Within vdW-DF-cx, Li₂PbSn in #123 (-1.5% uniaxial strain along [110]) is found to have a lowest optical phonon at the zone centre (negative if imaginary) of 35.47 cm⁻¹.
NiCr₂Se₄ in #227 was studied in DFT-PBEsol (remark: doubtful), where its net moment equals 0.63 μB/atom.
Within DFT-PBEsol, Al₃B₃N₅As in #38 (remark: doubtful: it includes the strain energy of another functional's geometry) is found to have an energy of formation of -0.35 eV/atom.
Within DFT (LDA), Mn7FeNi8 in Fmmm is found to have a density of states within about 0.4 eV of the Fermi level of 0.934 states/eV per atom, a spin polarisation near the Fermi level of -42.75 % and a largest spin moment on one atom of 3.408 μB.
BaMnCoAs₂ in #119 was studied in DFT (LDA), where its theoretical band gap equals 0.00 eV.
A 2D form of SnSe (tin(II) selenide) (+1% biaxial strain in its plane) was studied in GLLB-SC (remark: doubtful), where its hole mass (harmonic mean over directions) equals 0.126 m_e.
Within DFT-PBEsol, HgZnAl₆ in #123 (-2.4% biaxial strain in the (110) plane) (remark: doubtful) is found to have an energy relative to the unstrained cell of 9.130 meV/atom.
Ga₂AlPAs₂ in #119 (-1.2% biaxial strain in the (100) plane) was studied in PBEsol+D3(BJ), where its mean electron mass equals 0.35 m_e.
Within MACE-MPA-0 (machine-learned potential), MgCl2 in P42/mnm (+2% biaxial strain in the (001) plane) is found to have an energy relative to the unstrained cell of 2.663 meV/atom and a mean in-plane stress, positive in tension of 0.886 GPa.
Cu₂In₅ in #139 (at 8 GPa) was studied in DFT-PBE, where its theoretical band gap equals 0.00 eV.
Within DFT-PBEsol, LiHfZr₂ in #25 (+0.75% uniaxial strain along [001]) is found to have a density of states within about 0.2 eV of the Fermi level of 1.226 states/eV per atom, a mean Fermi velocity of 2.468 10⁵ m/s, an energy relative to the unstrained cell of 0.119 meV/atom and a uniaxial stress, positive in tension of 0.381 GPa.
A 2D form of FeCuO₄ was studied in DFT (LDA), where its net moment equals 0.39 μB/atom.
ZrSi3C2Ge2 in P3m1 was studied in DFT-PBEsol, where its density equals 4.851 g/cm³, its mean distance to the nearest neighbour equals 2.132 Å, its lattice constant a equals 3.117 Å, its lattice constant c equals 14.03 Å and its mean distance from the Zr site to its 10 nearest neighbours equals 2.989 Å.
Within DFT-PBE, Ba₃ZrHf₂O₉ in #123 (remark: doubtful) is found to have a hole mass (harmonic mean over directions) of 1.264 m_e.
Within HSE06+D3(BJ), a 2D form of As₂Se₃ (arsenic(III) selenide) (+2.4% uniaxial strain along a shortest lattice vector) is found to have an electron affinity of 4.41 eV.
Within DFT-PBEsol, GaBi (gallium bismide) in #194 (remark: doubtful) is found to have an energy relative to the CsCl type structure of 8.04 meV/atom.
A 2D form of Mo₂SeS₃ was studied in DFT-r2SCAN, where its ionization energy equals 5.91 eV.
t-zirconium oxide was studied in GW (G0W0 from PBE), where its theoretical smallest direct gap equals 5.627 eV. Experiment gives ZrO2 (tetragonal, P42/nmc) a smallest direct gap of 5.87 eV (film, nanostructure, 5 nm layers in Al2O3 nanolaminate, Al2O3 absorption subtracted, optical transmission and reflection).
Within DFT-PBE, scheelite-type PbWO4 in I41/a (at 6 GPa) is found to have a volume of 14.5 Å³/atom. As measured, PbWO4 (I41/a) at ambient pressure has a volume of 14.81 Å³/atom (290 K, diffraction).
Within DFT (LDA), TiSiC₂ in #156 (+1% biaxial strain in the (0001) plane) (remark: doubtful) is found to have a hole mass (harmonic mean over directions) of 4.555 m_e.
Within PET-OMAD-S (machine-learned potential), In₃P₂As in #8 (Cm order with 44% unlike pairs) is found to have a volume of 26.3 Å³/atom.
MnFe₄B₂P in #140 was studied in DFT-PBEsol, where its net moment equals 1.02 μB/atom. In experiments on MnFe4B2P (alloy, tetragonal Cr5B3 type, I4/mcm), the saturation moment per atom is 0.9387 μB (5 K, SQUID magnetometry).
MgYLuO₄ in #107 was studied in DFT-PBE (remark: doubtful), where its hole mass (harmonic mean over directions) equals 1.399 m_e.
InGaN₂ in #166 (at 4 GPa) was studied in GFN1-xTB (tight binding), where its lowest optical phonon at the zone centre (negative if imaginary) equals 110.5 cm⁻¹.
Within DFT-PBE, zinc-blende ZnSe in F-43m (-3% biaxial strain in the (001) plane) is found to have a lowest optical phonon at the zone centre (negative if imaginary) of 202.7 cm⁻¹.
Within DFT-PBE, Cd₂OTe in #156 is found to have a mean Fermi velocity of 3.588 10⁵ m/s.
α-stannous oxide (+0.5% biaxial strain in the (001) plane) was studied in PBE+D3(BJ) (remark: without LO-TO splitting), where its top optical phonon equals 442 cm-1.
TaTiSi₂ in #65 (-3% biaxial strain in the (001) plane) was studied in PET-OMat-S (machine-learned potential), where its volume equals 14.9 Å³/atom.
Within PW91, TaMnB₂ in #38 (+0.75% biaxial strain in the (010) plane) is found to have a theoretical band gap of 0.00 eV.
Within DFT-r2SCAN, In₅P₃As₂ in #119 is found to have a theoretical band gap of 0.62 eV. As measured, In5P3As2 (alloy, F-43m) has a band gap of 0.93 eV (film, 4 K, photoluminescence).
Within DFT-PBEsol, ScInN2 in P4/mmm is found to have an elastic constant C33 of 309.8 GPa and an elastic constant C44 of 129.9 GPa.
Within DFT-PBEsol, Mg3Zn2O5 in R-3m (-4.5% biaxial strain in the (0001) plane) is found to have a theoretical band gap of 2.34 eV.